DFT results

## Ge3Si3N8 [R-3m]
DFT-HSE06 results
computed band gap: 3.83 eV

## rhombohedral ZnPbSeTe [R3m]
r²SCAN+rVV10+SOC results
computed band gap: 0.86 eV

## WSSe, sheet, +1% biaxial strain in its plane
DFT-PBE results
computed band gap: 1.51 eV

## trigonal AlIn2P3 [P3m1], with the lattice vectors of In2AlAs3
GW (G₀W₀@PBE) results
computed band gap: 1.05 eV

## tetragonal PtMo [P4/mmm], with the lattice vectors of CoPt
AM05 results
computed band gap: 0.00 eV

## orthorhombic ZrSiO4 [Cmmm]
HSEsol results
computed band gap: 3.01 eV
lab value: ZrSiO4 (I41/amd): band gap = 7.1 eV (estimate from synchrotron-excited luminescence spectra)

## Bi2ScIn3N6 [C2]
GW (G₀W₀@PBE) results
computed band gap: 0.55 eV

## monoclinic ordered GeS0.25Se0.75 [Pm], uniaxial strain ε = -1% along [010]
rev-vdW-DF2 results
computed band gap: 0.77 eV
lab value: GeS0.25Se0.75 (alloy, Pnma): band gap = 1.27 eV (nanostructure, diffuse reflectance)

## tetragonal Hf2ZrPb3O9 [P4mm]
DFT-r2SCAN results
computed band gap: 2.64 eV

## cubic TiBaO3, at 3 GPa
GW (G₀W₀@PBE) results
computed band gap: 3.06 eV
lab value: TiBaO3 (Pm-3m) at ambient pressure: band gap = 3.41 eV (thermal gap from high-temperature equilibrium conductivity (above 600 C), conductivity minimum vs PO2)

## rhombohedral In7Sb5As2 [R3m]
DFT-PBE results
computed band gap: 0.00 eV

## trigonal MgCdSSe [P3m1]
HSE06@PBE results
computed band gap: 2.65 eV

## layered hexagonal AlN
GW (G₀W₀@PBE) results
computed band gap: 4.95 eV
lab value: AlN (phase not stated): band gap = 6.2 eV (extrapolated to 0 K, Varshni fit)

## orthorhombic TiSiO4 [Cmmm], +1.6% (001) biaxial strain, out-of-plane dimension fixed
GW (G₀W₀@LDA) results
computed band gap: 2.77 eV

## tetragonal Ga3P2Sb [I-4m2], ε_biax = -1.5% in the (110) plane
PBE+SOC results
computed band gap: 0.39 eV
lab value: Ga3P2Sb (alloy, F-43m): band gap = 1.7 eV (film, spectroscopic ellipsometry)

## trigonal Ga4TeSe2S [P3m1]
GW (G₀W₀@PBEsol) results
computed band gap: 1.31 eV

## MnPtCoPd [P4mm]
DFT-PBEsol results
remark: not the ground state
computed band gap: 0.00 eV

## trigonal ZrHfCs2Br6 [P-3m1]
WC results
computed band gap: 0.00 eV

## Ta5TiC6 [Pmmm]
DFT-PBE results
computed band gap: 0.00 eV

## W3MoSe6Te2 [Pmm2], -1% uniaxial strain along [001]
HSE06@PBE results
computed band gap: 1.16 eV

## rhombohedral SnMg2SiO6 [R3]
DFT-PBE results
computed band gap: 3.62 eV

## rhombohedral Fe2BiScO6 [R3]
DFT (LDA) results
computed band gap: 0.61 eV

## cubic Sn3ScAs4 [Pm-3m]
DFT-PBE results
computed band gap: 0.00 eV

## monoclinic TiSi2O6 [C2]
DFT-HSE06 results
computed band gap: 6.10 eV

## tetragonal TiZrPb2O6 [I4/m], ε_biax = +1.6% in the (001) plane
DFT (LDA) results
computed band gap: 2.02 eV

## hexagonal VSi2
rSCAN results
computed band gap: 0.00 eV
lab value: band gap = 0 eV (a metal, no gap)

## tetragonal Al8Ni4Co3Rh [P4/mmm], uniaxial strain ε = +1.2% along [001]
DFT (LDA) results
computed band gap: 0.00 eV

## tetragonal WZrO5 [I4mm]
DFT-r2SCAN results
computed band gap: 1.82 eV

## GeSi3O8 [Pmmm], at 15 GPa
HSE06@PBE results
computed band gap: 6.73 eV

## InCu7O4 [C2/m], +3.6% biaxial strain in the (001) plane
DFT-PBE results
computed band gap: 0.65 eV

## breithauptite (NiSb) [P63/mmc], [0001] axis strained by +2%, remaining dimensions unchanged
DFT-PBEsol results
computed band gap: 0.00 eV

## rhombohedral AsBN2 [R3m]
DFT (LDA) results
computed band gap: 1.33 eV